At the r²SCAN level, ZnSnN$_{2}$ in Cm shows a cell volume per atom of 13.6 Å³ per atom. According to PBE+D3, ordered Sn$_{0.75}$Si$_{0.25}$C in P$\bar{4}$3m ((001)-plane biaxial strain: +1.6%, cell clamped out of plane) has a computed electronic band gap of 1.70 eV. At the rev-vdW-DF2 level, Sn$_{2}$SbS$_{2}$Br$_{3}$ in Cmc2$_{1}$ (using the Sn$_{2}$SbS$_{2}$I$_{3}$ cell parameters) shows a computed E$_{g}$ (direct) of 0.774 eV. According to MACE-MPA-0 (machine-learned potential), RuCo in Pm$\bar{3}$m has a relative energy E$_{rel}$ (reference: P3m1 structure) of 196.8 meV per atom. At the optB88-vdW level, PbGe4 in I-4m2 (+3.6% biaxial strain in the (001) plane) shows a DOS within ~0.2 eV of E$_{F}$ of 0.178 states/eV per atom, an elastic strain energy of 14.75 meV per atom and a mean in-plane normal stress in the tension-positive convention of 2.205 GPa. At the PBEsol level, NaInCl$_{4}$ in R$\bar{3}$m (at a pressure of 3 GPa) shows a m$_{e}$* of 0.44 m₀. According to PBE+D3(BJ), ordered WSe$_{1.5}$S$_{0.5}$ in Cm (ε$_{biax}$ = -3% in the (100) plane) has a lattice constant a of 12.98 Å, a unit-cell parameter b of 3.155 Å, a cell parameter along the c axis of 5.461 Å, a D$_{calc}$ of 9.545 g/cm^3, a mean nearest-neighbour distance of 2.454 Å and a shortest Se–neighbor distance in the first coordination shell of 2.513 Å. According to MACE-MPA-0 (machine-learned potential), monoclinic Cu$_{2}$SnS$_{3}$ (-0.8% uniaxial deformation along [010]) has a cell volume per atom of 20.3 Å³ per atom. When unstrained Cu2SnS3 (Cc) is measured, the volume is 20.06 Å³/atom (293 K, diffraction). According to r²SCAN, a nanosheet of CaCdCl$_{4}$ (uniaxial strain of -3% in the sheet plane, transverse to the shortest primitive vector) has an ionisation energy of 8.47 eV. At the PBEsol level, ZnTe in P6$_{2}$22 (remark: without LO-TO splitting) shows a highest-frequency Γ mode without LO–TO splitting of 202 cm-1. In the lab, ZnTe (zinc blende, F-43m) shows a highest zone-centre phonon of 177 cm⁻¹ (single crystal, 300 K, off-resonance Raman). According to WC, CuInTe$_{2}$ in R$\bar{3}$m has a formation energy from the elements of -0.08 eV atom⁻¹. In the lab, CuInTe2 (I-42d) shows a formation enthalpy of -107.1 kJ/mol. At the r²SCAN level, ordered CoGe$_{0.25}$Si$_{0.75}$ in R3 (ε$_{biax}$ = -1% in the (0001) plane) shows a computed electronic band gap of 0.00 eV. At the revPBE level, BaCa2Ti3O9 in Cmmm shows a formation energy from the elements of -3.06 eV atom⁻¹. According to PBE0, NaI in Fm$\bar{3}$m has a computed E$_{g}$ (direct) of 5.451 eV. In experiments on it, the band gap is 5.9 eV. According to PBE, LaCu$_{2}$Si$_{2}$ in I4/mmm has a cell volume per atom of 17.2 Å³ per atom. According to HSE06@PBE, Li$_{2}$PdH$_{4}$ in I4/mmm (ε$_{biax}$ = -1.5% in the (001) plane) (remark: doubtful: the step to a band edge, which was taken from another method's bands, may not hold here) has a computed electronic band gap of 2.29 eV. At the PBEsol level, YErV$_{2}$O$_{8}$ in I$\bar{4}$ (ε$_{biax}$ = +1.5% in the (001) plane) shows a magnetic moment of 0.25 μ_B/atom. At the PBE level, Cs$_{2}$AuInBr$_{6}$ in Pmn2$_{1}$ shows a m$_{e}$* of 0.48 m₀. According to LDA, ordered InP$_{0.5}$Sb$_{0.5}$ in R$\bar{3}$m has a N(E$_{F}$) of 0.501 states/eV per atom, a Hill shear modulus of 26.39 GPa, a Young's modulus (Voigt–Reuss–Hill average) of 70.38 GPa, a C11 of 105.2 GPa, a C12 of 52.66 GPa and a C13 of 53.28 GPa. According to MACE-MPA-0 (machine-learned potential), Ta$_{5}$Nb$_{2}$Ru$_{7}$ in P4/mmm has a compression modulus of 206 GPa. At the PBEsol level, YScO$_{3}$ in P3m1 shows a cell volume per atom of 12.1 Å³ per atom. At the AM05 level, RuVO$_{4}$ in Cmmm (using the RuNbO$_{4}$ cell parameters) shows a magnetic moment of 0.07 μ_B/atom. At the PBE+U level, KFeTe$_{2}$ in C2/c (ε$_{biax}$ = +3% in the (010) plane) (remark: doubtful: it includes the strain energy of another functional's geometry) shows an elastic strain energy of -10.70 meV per atom. At the PBEsol level, BiSbSTe2 in R3m shows a lattice constant a of 4.226 Å, a cell parameter along the c axis of 27.58 Å, a D$_{calc}$ of 7.218 g/cm^3 and a mean nearest-neighbour distance of 2.940 Å. According to MACE-MPA-0 (machine-learned potential), ordered Cd$_{0.5}$Mg$_{0.5}$S$_{0.5}$Se$_{0.5}$ in P3m1 has a Hill shear modulus of 15.09 GPa, a Young's modulus (Voigt–Reuss–Hill average) of 40.76 GPa, a C11 of 66.86 GPa, a C12 of 40.76 GPa, a C13 of 29.56 GPa and a C33 of 76.35 GPa. At the r²SCAN level, Ni$_{3}$Fe in R$\bar{3}$m shows a DOS within ~0.2 eV of E$_{F}$ of 0.921 states/eV per atom, an average Fermi velocity of 3.501 10⁵ m/s, a spin polarisation in the vicinity of the Fermi level of -69.71 % and a maximum site-projected spin moment of 2.797 μ_B. When Fe0.25Ni0.75 (Pm-3m) is measured, the ordered moment is 3.1 μB (single crystal, for Fe, 300 K, atomically ordered, neutron scattering). According to EAM (force field), Ni$_{3}$CuAl$_{4}$ in R$\bar{3}$m (ε$_{biax}$ = -2% in the (0001) plane) has an elastic strain energy of 6.799 meV per atom and a mean in-plane normal stress in the tension-positive convention of -4.350 GPa. According to PBE+rVV10L, Hf2MoCN2 in P3m1 (-1.5% biaxial strain in the (0001) plane, other dimensions held) has a DOS within ~0.2 eV of E$_{F}$ of 0.342 states/eV per atom, an elastic strain energy of 9.956 meV per atom and a mean in-plane normal stress in the tension-positive convention of -9.541 GPa. At the LDA level, GeSi$_{5}$ in P3m1 (ε$_{biax}$ = +2.25% in the (0001) plane) shows a cell volume per atom of 20.9 Å³ per atom. According to GLLB-SC, Ta$_{2}$O$_{5}$ in Pmmn (-1.5% uniaxial deformation along [001]) has a m$_{e}$* of 0.54 m₀. At the LDA level, BaMgGe in F$\bar{4}$3m shows a compression modulus of 37 GPa. At the r²SCAN level, ordered Ge$_{0.5}$Si$_{0.5}$SSe in C2 (C2 atomic arrangement with 67% mixed pairs) shows a computed electronic band gap of 2.15 eV.